Calculations on W5NbTa2 (P2/m) with r²SCAN yield a lattice constant a of 2.787 Å, a lattice constant b of 9.067 Å, a lattice constant c of 5.311 Å and a β of the conventional cell of 100.0 °.
Calculations on Au at the Pd position (AuPd) (next to 3 Al and 8 Mg) in AlGaPd2Mg4 (P-6m2) (on 1 of 8 sublattice sites) with r²SCAN yield a lattice constant a of 4.395 Å, a lattice constant c of 8.631 Å, a mean distance from the doped site to its 11 nearest neighbours of 2.834 Å and a change in volume per atom of 0.363 %.
Calculations on Pd at the Mo position (PdMo) (6-fold site) in Mo3B2 (P4/mbm) (on 1 of 18 sublattice sites) with r²SCAN yield a lattice constant a of 6.020 Å, a lattice constant c of 3.145 Å, a mean distance from the doped site to its 6 nearest neighbours of 2.383 Å and a change in volume per atom of 0.308 %.
Calculations on Br at the I position (BrI) (5-fold site) in SnKFI2 (P2_1/m) (on 1 of 12 sublattice sites) with r2SCAN+D3(BJ) yield a lattice constant a of 8.227 Å, a lattice constant b of 4.471 Å, a lattice constant c of 9.133 Å, a mean distance from the doped site to its 2 nearest neighbours of 2.995 Å and a change in volume per atom of -1.120 %.
With r²SCAN, we obtain for La3CSb (P63/mmc) a lattice constant a of 7.095 Å, a lattice constant c of 6.254 Å, a density of 6.706 g/cm³, a mean distance to the nearest neighbour of 2.753 Å and a shortest distance between two atoms of 2.554 Å.
Calculations on MnY2S4 (I4_1/amd) with r²SCAN yield a lattice constant a of 7.842 Å and a lattice constant c of 11.09 Å.
Calculations on NiWV2 (P4/mmm) with r²SCAN yield a lattice constant a of 4.130 Å, a lattice constant c of 3.102 Å, a density of 10.81 g/cm³, a mean distance to the nearest neighbour of 2.583 Å and a mean distance from W to its 14 nearest neighbours of 2.753 Å.
With r²SCAN, we obtain for Au at the Ge position (AuGe) in In4GeS3 (Pmmn) (on 1 of 4 sublattice sites) a lattice constant a of 5.624 Å, a lattice constant b of 8.966 Å, a lattice constant c of 8.365 Å, a mean distance from the doped site to its 5 nearest neighbours of 2.672 Å and a change in volume per atom of 0.660 %.
With r²SCAN, we obtain for CdAg2GeS4 (Pmn2_1) a lattice constant a of 7.788 Å, a lattice constant b of 7.097 Å and a lattice constant c of 6.655 Å.
With rVV10, we obtain for As8Se3 (R-3m) a lattice constant a of 3.855 Å and a lattice constant c of 61.31 Å.
With r²SCAN, we obtain for Ni at the Li position (NiLi) (site 2 of 2) in GaLi3Cs2O4 (Ibam) (on 1 of 12 sublattice sites) a lattice constant a of 5.043 Å, a lattice constant b of 10.06 Å, a lattice constant c of 11.83 Å, a mean distance from the doped site to its 4 nearest neighbours of 2.082 Å and a change in volume per atom of 0.997 %.
Calculations on Bi2Al4O9 (Pbam) with r²SCAN yield a lattice constant a of 7.735 Å, a lattice constant b of 8.127 Å and a lattice constant c of 5.697 Å. In the lab, it shows a = 7.712, b = 8.112, c = 5.708 Å (diffraction, on the paper's own axes).